First-principles data

Compound & Space group & Functional & Remark & Result & measured \\
\hline
Ra2AgO3 & C2/m & DFT (r2SCAN) & - & density 8.53 g/cm³; energy above competing phases -57 meV/atom; cohesive energy 4.29 eV/atom & - \\
Sr2Sb2O2Se3 & C2/m & r2SCAN+rVV10 with independent particles and HSE06's gap, where absorption reaches 1 per μm & by direct transitions alone, 0.14 eV above the indirect gap & photon energy at which absorption reaches 1 per μm 1.26 eV & - \\
TlZnAs & P63/mmc & DFT (r2SCAN) & - & volume 25.4 Å³/atom & - \\
Y6B7F6 & C2/m & r2SCAN+rVV10, from the optical spectrum & - & plasma energy of the free electrons 3.84 eV & - \\
1T-zirconium disulfide & - & r2SCAN+D4 & - & theoretical band gap 1.25 eV & band gap 1.68 eV (C6, indirect) \\
Ag2BaO2 & I41/amd & HSE06+D3 & - & formation energy -1.16 eV/atom & - \\
PbBi2S4 & Pnma & r2SCAN+rVV10 & - & volume 25.0 Å³/atom & volume 24.86 Å³/atom (diffraction) \\
magnesium bromide & Ibam & hybrid DFT (HSE06) & - & theoretical band gap 5.35 eV & MgBr2 (P-3m1): band gap 8.2 eV \\
Pt4SeS3 & P-4m2 & DFT (r2SCAN) & - & formation energy -0.50 eV/atom & - \\
NaInS2 & R-3m & DFT (r2SCAN) & without LO-TO splitting & highest zone-center phonon frequency 292 cm-1 & NaInS2 (rhombohedral layered, R-3m): highest zone-centre phonon 293 cm⁻¹ (film, 300 K, Raman) \\
AuNa2As & Cmcm & DFT (r2SCAN) & - & static dielectric constant 21.0 & - \\
CuYTe2 & P63mc & HSE06+D3 & - & formation energy -1.08 eV/atom & - \\
CuCsCl2 & Cmcm & hybrid DFT (HSE06) & - & theoretical least direct gap 3.50 eV & - \\
PtBr2F & Immm & r2SCAN+rVV10 & - & width of the clear window above the lowest plasmon 1.39 eV; width of the hyperbolic range of photon energy 1.33 eV; chroma C* 9; lightness L* 72; redness a* 7; yellowness b* 6 & - \\
AgTlTe & P4/nmm & DFT (r2SCAN) & - & electronic permittivity 12.71; lowest optical vibration at Γ -13 cm⁻¹; highest vibration at Γ, with the longitudinal shift 111 cm⁻¹ & - \\
MgBi2I2 & P-3m1 & r2SCAN+rVV10 & - & theoretical band gap 0.86 eV & - \\